DFT results

Crystal & Space group & Case & Functional & Remark & Result & experiment \\
\hline
Li$_{4}$Ca$_{2}$MgSi$_{2}$N$_{6}$ & C2/m & - & r²SCAN & - & density 2.83 g/cm³; energy above competing phases -12 meV/atom; cohesive energy 4.49 eV/atom & - \\
Ba$_{2}$ZnSb$_{2}$ & Ibam & - & r²SCAN & - & bulk modulus 34 GPa & - \\
melilite-type strontium magnesium disilicate & - & - & HSE06 & - & calculated band gap 6.32 eV & optical gap 7.0 eV (roughly, between 10 K and room temperature, from the excitation spectra of Eu²⁺) \\
sulvanite Cu3NbSe4 & P-43m & (100) surface & r²SCAN & - & ionization energy 4.72 eV & - \\
rock-salt barium telluride & - & - & Boltzmann equation in r2SCAN & - & share of the lattice thermal conductivity that is tunnelling between modes at 300 K by the Boltzmann equation in r2SCAN 0.54 %; ratio of the best direction's lattice thermal conductivity to the worst's at 300 K by the Boltzmann equation in r2SCAN 1.00; lattice thermal conductivity in its worst direction at 300 K by the Boltzmann equation in r2SCAN 8.30 W/(m K); mean width of the phonons, as a share of their frequency, at 300 K by the Boltzmann equation in r2SCAN 0.97 %; mean lattice thermal conductivity at 300 K by the Boltzmann equation in r2SCAN 8.30 W/(m K) & - \\
Hf$_{4}$IrTl & P4/mmm & (103) surface & r2SCAN+rVV10 & - & surface energy 1.82 J/m² & - \\
Zn$_{4}$Se$_{3}$S & P$\bar{4}$3m & - & HSE06 & - & calculated band gap 2.59 eV & - \\
Mg$_{2}$Ge$_{3}$O$_{8}$ & P4$_{3}$32 & - & r2SCAN+rVV10 with the gap of HSE06, with independent particles & - & film's extinction coefficient k at 633 nm 0.00; film's refractive index n at 633 nm 1.78 & - \\
BaAg$_{2}$SnS$_{4}$ & I222 & - & HSE06 with spin-orbit coupling where it matters, over all directions & - & electron effective mass 0.31 electron masses & - \\
ilmenite-type zinc metatitanate & R$\bar{3}$ & - & BSE on r2SCAN & - & linear dichroism of the O K edge 1.18 Mb; depth of the O K edge's first peak under the conduction band by the Bethe-Salpeter equation 1.5 eV & - \\
Er3CuAl3Ge2 & P-62m & - & r²SCAN & 4f moments left out & magnetic moment 0.00 μB per atom & - \\
MnCo3Ge2 & P-3m1 & - & r²SCAN & - & gain of a non-collinear order over the lowest collinear one 0.0 meV per magnetic atom; gain of a non-collinear order with the crystal held 0.0 meV per magnetic atom; gain of a non-coplanar order over the lowest flat or collinear one 0.0 meV per magnetic atom; gain of the lowest order found, collinear or not, over the try's own 0.0 meV per magnetic atom; net moment per magnetic atom with spins free to turn 1.52 μB; magnetisation with spins free to turn 1.01 T & - \\